Calculated properties

Pt3Ag2 (#139) was studied in DFT (PBEsol) (remark: without LO-TO splitting), where its highest zone-center phonon frequency equals 183 cm-1.
Zr3NbPd2 (#123) was studied in r2SCAN meta-GGA, where its density of states within about 0.2 eV of the Fermi level equals 1.071 states/eV per atom.
Within r2SCAN meta-GGA, a neutral V_{Ti} center (site 2 of 2) in ordered Hf0.375Zr0.375Ti0.25N (#8) (48-atom cell) is found to have a density of states within about 0.4 eV of the Fermi level of 0.314 states/eV per atom.
Within r2SCAN+rVV10, a (001)-oriented surface of Sr2Bi3 (#52) (9.9 Å film) is found to have a density of states within about 0.2 eV of the Fermi level of 0.440 states/eV per atom.
Within r2SCAN meta-GGA, Ag substituting for Cu (next to 4 Al, 1 Cu and 3 Ni) in Ni3Cu3Al2 (R3m) (1 in 12) is found to have a lattice constant a of 4.040 Å, a lattice constant c of 19.85 Å, a mean distance from the doped site to its 8 nearest neighbours of 2.549 Å and a change in volume per atom of 1.708 %.
A (10-10) slab of Ca3Mg3In2Ga (about 14 Å thick (on the ordered crystal's own axes), with Li for the outermost Ca) was studied in HSE06 hybrid DFT, where its calculated band gap equals 0.00 eV.
A Sc_{Ti} center in a sheet of TiCl2 (titanium(II) chloride) (1 in 12) was studied in r2SCAN meta-GGA, where its work function equals 4.47 eV.
Within DFT-LDA, stishovite (silicon(IV) oxide) is found to have a calculated widest gap near the Fermi level of 5.559 eV and a calculated gap between filled and empty levels of 5.559 eV. As measured, SiO2 (P42/mnm) has an optical gap of 8.75 eV (single crystal, 290 K, optical absorption threshold).
A neutral S vacancy (site 1 of 3) in a sheet of Nb2RhS6 (45-atom cell) was studied in rev-vdW-DF2, where its density of states within about 0.4 eV of the Fermi level equals 0.329 states/eV per atom.
Within HSE12, a neutral Ga_{Al} center (site 3 of 3) in Ga3Al3As4Sb2 (#156) (48-atom cell) is found to have a calculated widest gap near the Fermi level of 0.771 eV and a calculated gap between filled and empty levels of 0.771 eV.
Within HSE12, a (110)-oriented surface of thortveitite-type manganese(II) diarsenate (10.4 Å film) (remark: not the ground state) is found to have a largest spin moment on one atom of 4.639 μB.
SnSb4Se7 (P-3m1) was studied in r2SCAN+rVV10, where its lattice constant a equals 4.058 Å and its lattice constant c equals 22.74 Å.
The (001) surface of MoSi2 (Pnma) (8.4 Å film) was studied in HISS (remark: doubtful: it includes the strain energy of another functional's geometry), where its surface energy equals 3.03 J/m2.
Within DFT (PBEsol), a neutral N_{i} center in Hf2GeSb (#160) (28-atom cell) is found to have a density of states within about 0.4 eV of the Fermi level of 0.453 states/eV per atom.
Within r2SCAN meta-GGA, a P_{N} center in K3N (tripotassium nitride) (#193) (1 in 6) is found to have a density of states within about 0.4 eV of the Fermi level of 0.774 states/eV per atom.
A (100)-oriented surface of Mg8In3 (#12) (9.6 Å film) was studied in r2SCAN meta-GGA, where its surface energy equals 0.78 J/m2.
Within vdW-DF, a (100)-oriented surface of CaRh2GaGe (#129) (8.3 Å film) is found to have a work function of 3.63 eV.
Within r2SCAN+rVV10, the (11-20) surface of NiAs-type CoSb (P63/mmc) (9.6 Å film) is found to have a density of states within about 0.4 eV of the Fermi level of 1.005 states/eV per atom.
Within DFT (PBEsol), MoFe2B4 (#71) is found to have a volume of 8.1 Å³/atom. Experimentally, it has a volume of 8.47 Å³/atom (diffraction).
Within r2SCAN+D3(BJ), a free-standing 2D crystal of CuAlTe2 (copper aluminium ditelluride) (#6) (3 layers) is found to have an ionization energy of 4.60 eV.
SnGe4Si9 (#160) was studied in r2SCAN meta-GGA, where its lattice constant a equals 3.942 Å and its lattice constant c equals 67.87 Å.
Within r2SCAN+SOC, a Ge_{Ga} center (8-fold site) in Au8Ga3Sn2 (#12) (1 in 6) is found to have a density of states within about 0.4 eV of the Fermi level of 0.300 states/eV per atom.
The (11-20) surface of MgZnIn (P-6m2) (13.9 Å film) was studied in DFT-LDA, where its work function equals 4.28 eV.
Within WC, a (10-10)-oriented surface of Mg3Y3Rh2Zn (#189) (19.2 Å film) is found to have a work function of 2.44 eV.